Computed values

Compound; Symmetry; Method; Energy of formation [eV/atom]; measured
DyMg5Bi4; No. 164; DFT (r2SCAN); -0.42; -
monoclinic N2O4; P21/c; rev-vdW-DF2; -0.29; -
SrAl2O4; No. 4; hybrid DFT (HSE06); -3.17; formation enthalpy -2340.5 kJ/mol (298 K)
FeTa3S6; No. 182; r²SCAN+rVV10; -1.18; -
Ag2Te3; No. 43; r²SCAN+rVV10; 0.06; -
1T-LiTiS2; No. 164; DFT (r2SCAN); -1.63; -
HfVMo; No. 74; DFT (r2SCAN); -0.14; -
Heusler Co2FeGe; No. 225; DFT (r2SCAN); -0.20; formation enthalpy -46.39 kJ/mol, or -0.1202 eV/atom (powder, 298 K, high-temperature direct synthesis calorimetry)